orthorhombic Br2Se2 in Aea2, no. 41; r2SCAN+rVV10; net spin moment 0.00 Bohr magnetons per atom
orthorhombic potassium arsenide (K2As3) in Fmmm, no. 69; DFT (r2SCAN); net spin moment 0.00 Bohr magnetons per atom
Mn2Co4GaTe in P4/mmm; DFT (r2SCAN); net spin moment 1.38 Bohr magnetons per atom
rhombohedral lithium lanthanum tin phosphide (LiLaSnP2) in R3m, no. 160; DFT (r2SCAN); density ρ 4.57 g/cc; decomposition energy ΔEd (compound minus competing phases) 27 meV/atom; atomisation energy per atom 4.06 eV per atom
cubic intermetallic Rh2VGa in Fm-3m, no. 225; DFT (PBE); net spin moment 0.41 Bohr magnetons per atom
tetragonal barium cadmium arsenide (Ba2CdAs2) in I4/mmm, no. 139; DFT (r2SCAN); volume 38.3 A^3/atom [experiment: Ba2CdAs2 (Cmc21): volume 32.18 Å³/atom (150 K, diffraction)]
trigonal Be2Cs2O6RbTa in P-3m1, no. 164; hybrid DFT (HSE06); calculated smallest valence-to-conduction band separation at the same k-point 4.65 eV; density ρ 5.64 g/cc; decomposition energy ΔEd (compound minus competing phases) 139 meV/atom
CsKSe in Pnma; hybrid DFT (HSE06); net spin moment 0.00 Bohr magnetons per atom
rhombohedral manganese zirconium bromide (MnZrBr6) in R-3, no. 148; r2SCAN+U+rVV10; formation energy -1.42 eV per atom
cubic intermetallic ZrPb3 in Pm-3m, no. 221; DFT (PBE); net spin moment 0.00 Bohr magnetons per atom
Ba11VO13 in P4/mmm; r2SCAN+U; largest site-resolved magnetic moment 0.78 μ_B; Js 0.00 T; E(lowest non-FM order) − E(FM) -61 meV per magnetic atom
trigonal BrMg2N in P-3m1, no. 164; DFT (r2SCAN); calculated electronic band gap 0.94 eV
cubic cobalt antimonide (CoSb2) in Pa-3, no. 205; DFT (PBE); density ρ 8.16 g/cc; decomposition energy ΔEd (compound minus competing phases) 154 meV/atom; atomisation energy per atom 3.48 eV per atom; density of states at the Fermi level 1.05 per eV per atom [experiment: CoSb2 (P21/c): density 8.34 g/cm³ (300 K)]
tetragonal cesium sodium manganese sulfide (CsNa2MnS4) in I-42m, no. 121; DFT (PBE); largest site-resolved magnetic moment 1.65 μ_B; Js 0.00 T; E(lowest non-FM order) − E(FM) -7.2 meV per magnetic atom
tetragonal cesium rhodium zinc phosphide (CsRh5ZnP2) in P4/mmm, no. 123; DFT (r2SCAN); volume 18.8 A^3/atom
trigonal sodium magnesium iron fluoride (NaMgFeF6) in P-31c, no. 163; r2SCAN+U; largest site-resolved magnetic moment 4.13 μ_B; Js 0.00 T; E(lowest non-FM order) − E(FM) -1 meV per magnetic atom